Within r2SCAN meta-GGA, FeN (F-43m) is found to have an average volume per atom of 11.0 Å³ per atom. Measurements on FeN (F-43m) find a volume of 9.99 Å³/atom (diffraction).